DFT results

crystal; space group; system; theory; remark; result; experiment
SnCo2Fe; No. 123; under biaxial strain of +0.8% in the (001) plane; r2SCAN meta-GGA; -; net magnetic moment μ 1.48 Bohr magnetons per atom; SnCo2Fe (Fm-3m): saturation moment per atom 1.295 μB (film, 5 K, magnetometry)
Ga3NAs2; I-4m2; -; WC; -; cell volume per atom 18.7 Å^3/atom; -
CoNi4Pt5; No. 123; shear strain of +5.4% between the [110] and [001] directions; optB88-vdW; -; net magnetic moment μ 0.57 Bohr magnetons per atom; -
inverse perovskite AlTi3N; -; -; MACE-MPA-0 (machine-learned potential); -; cell volume per atom 14.1 Å^3/atom; -
Al4Pt2Ta2Nb; No. 21; at 4 gigapascals; HSE06 hybrid DFT; -; theoretical band gap Eg 0.00 eV; -
Ag2BiNaCl6; No. 146; at 6 gigapascals; HSE06 hybrid DFT; -; cell volume per atom 22.6 Å^3/atom; -
C4H9PO4S; No. 7; -; mBEEF; doubtful: it includes the strain energy of another functional's geometry; ΔEf -0.52 eV/atom; -
ZnAg2GeSSe3; No. 8; -; PET-OMAD-S+D3(BJ) (machine-learned potential); without LO-TO splitting; highest phonon wavenumber at q = 0 (without LO–TO splitting) 354 cm-1; -
PtCo2Fe9; No. 123; -; EAM (force field); -; bulk modulus B0 198 GPa; -
Y2Zn2Pb; P4/mbm; -; HSE06 hybrid DFT; -; theoretical band gap Eg 0.00 eV; -
InAuGeSe2S2; No. 5; +1.6% axial strain in the [100] direction; HSE06 hybrid DFT; doubtful; directional harmonic mean hole mass ⟨1/mh*⟩⁻¹ 1.261 m0; -
HfTiNi2Si2; R3m; -1% biaxial strain in the (0001) plane; DFT (PBEsol); -; cell volume per atom 14.6 Å^3/atom; -
Co4PdNi; Amm2; -; EAM (force field); -; "shear modulus (VRH average) 56.37 GPa; Young's modulus (Voigt–Reuss–Hill average) 152.7 GPa; Poisson's ratio from the Hill-averaged bulk and shear moduli 0.354; polycrystalline longitudinal sound velocity 5.161 km/s; polycrystalline transverse sound velocity 2.451 km/s; Debye temperature from elastic wave velocities 360.3 K"; -
FePdO2; No. 166; -; PET-OMat-S (machine-learned potential); -; cell volume per atom 12.0 Å^3/atom; -
Ta4Zr2TiHfGe4; No. 99; -; r2SCAN meta-GGA; -; N(E) within ~0.4 eV of EF 0.487 states/eV per atom; -
AgAcTeO6; No. 149; -; PBEsol+SOC; doubtful: a missing or small moment may come from starting with too little spin, or none; N(E) within ~0.2 eV of EF 0.905 states/eV per atom; -
InLi3; No. 139; -; HSE06 hybrid DFT; -; bulk modulus B0 25 GPa; -
YCr4C4; I4/m; -; SevenNet-0 (machine-learned potential); -; frequency of the lowest Γ-point optical mode (negative values denote imaginary frequencies) 142.1 cm-1; -
CdCo; No. 191; up-up-down spin configuration; DFT (PBEsol); doubtful; "N(E) within ~0.2 eV of EF 1.542 states/eV per atom; spin polarisation near the Fermi level -6.24 %; ΔE with respect to the parallel-spin start 149.1 meV per Co atom"; -
NiCaBr6; No. 148; -; HSE06 hybrid DFT; -; ΔEf -0.93 eV/atom; -
IrAgCo4; No. 123; -; r2SCAN meta-GGA; -; net magnetic moment μ 1.37 Bohr magnetons per atom; -
gupeiite (Fe3Si); -; nonmagnetic calculation; HSE06 hybrid DFT; doubtful; theoretical band gap Eg 1.57 eV; Fe3Si (Fm-3m): band gap 0 eV (metallic, no gap)
VNiO4; No. 13; fixed FeVO4 cell; PBEsol+DMFT; -; theoretical band gap Eg 0.00 eV; -
C8H12N4; No. 2; -; PET-OMat-S+D3(BJ) (machine-learned potential); -; cell volume per atom 9.3 Å^3/atom; volume 9.86 Å³/atom (183 K, diffraction)